Q: What does revPBE give for YGaAl2O6 [R3]?
A: The atomic volume is 10.6 A^3/atom.

Q: What does r2SCAN give for a neutral As interstitial in GaAlPAs [P3m1] (36-atom cell)?
A: The greatest distance moved by any host atom is 1.124 Å.

Q: What does PBEsol give for a neutral B vacancy defect in LaRh$_3$B$_2$ [P6/mmm, no. 191] (36-atom cell)?
A: The D(E) averaged from about 0.4 eV below to about 0.4 eV above E$_F$ is 0.461 states/eV per atom.

Q: What does PET-OMat-S (machine-learned potential) give for FeAs$_4$ [C2/c, no. 15]?
A: The arithmetic mean of the Voigt and Reuss shear moduli is 62.86 GPa, the Young's modulus (Voigt–Reuss–Hill average) is 154.6 GPa, the Hill-averaged Poisson ratio is 0.230, the longitudinal sound velocity v$_l$ (polycrystalline) is 5.301 km s⁻¹, the aggregate shear-wave velocity V$_S$ is 3.139 km s⁻¹ and the elastic-constant Debye temperature T$_D$ is 391.3 K.

Task: estimate the PBE+D4 result for a two-dimensional (2D) nanosheet of Bi$_2$TeSe$_2$ [C2/m, no. 12] (2 layers).
Answer: cleavage energy E$_{cl}$ 0.42 J/m^2

Q: What does PBE give for CdHgZnTe$_3$ [P3m1, no. 156]?
A: The calculated E$_{LUMO}$ − E$_{HOMO}$ is 0.035 eV.

Q: What does PBEsol give for a neutral Al-on-Ir antisite in CsCl-type IrAl (32-atom cell)?
A: The average outward movement of the atoms coordinating the defect site is 0.044 Å and the greatest distance moved by any host atom is 0.049 Å.

Task: estimate the PBE+D3(BJ) result for Ge on the Sb site in permingeatite (Cu$_3$SbSe$_4$) (1 in 4).
Answer: D(E) averaged from about 0.4 eV below to about 0.4 eV above E$_F$ 0.417 states/eV per atom

Task: estimate the MACE-MPA-0 (machine-learned potential) result for In$_4$As$_3$P [P$\bar{4}$3m, no. 215].
Answer: atomic volume 28.9 A^3/atom

Q: What does MACE-MPA-0 (machine-learned potential) give for the (0 0 1) face of perovskite YTiO$_3$ [Pnma, no. 62] (7.8 Å film)?
A: The surface energy γ is 1.03 J/m^2.

Task: estimate the HSE06@PBE result for the (11$\bar{2}$0) face of MgZnO$_2$ [P3m1, no. 156] (8.2 Å film).
Answer: calculated lowest direct bandgap 3.906 eV
Measurements on MgZnO2 (alloy, P63mc) find a band gap of 4.5 eV (film).

Task: estimate the r2SCAN result for the (0 0 1) face of caesium triiodide (CsI$_3$) [Pnma, no. 62] (5.2 Å film).
Answer: ionization potential (IP) 6.27 eV

Q: What does PBE+D3 give for B substituting for Ge in GeSiS4 [I-4] (1 in 5) (remark: doubtful: it includes the strain energy of another functional's geometry)?
A: The ΔE$_{sub}$ is 0.91 eV.

Task: estimate the SevenNet-l3i5 (machine-learned potential) result for Hf$_3$ZrN$_4$ [Cm, no. 8].
Answer: atomic volume 11.8 A^3/atom

Task: estimate the r2SCAN result for the (11-20) surface of BaPtZnGa [R3m] (8.8 Å film).
Answer: surface energy γ 0.76 J/m^2

Task: estimate the MACE-MPA-0 (machine-learned potential) result for SnSi$_3$CGe$_3$ [Pm, no. 6].
Answer: arithmetic mean of the Voigt and Reuss shear moduli 26.95 GPa, Young's modulus (Voigt–Reuss–Hill average) 71.05 GPa, Hill-averaged Poisson ratio 0.318 and empirically estimated Vickers hardness 4.069 GPa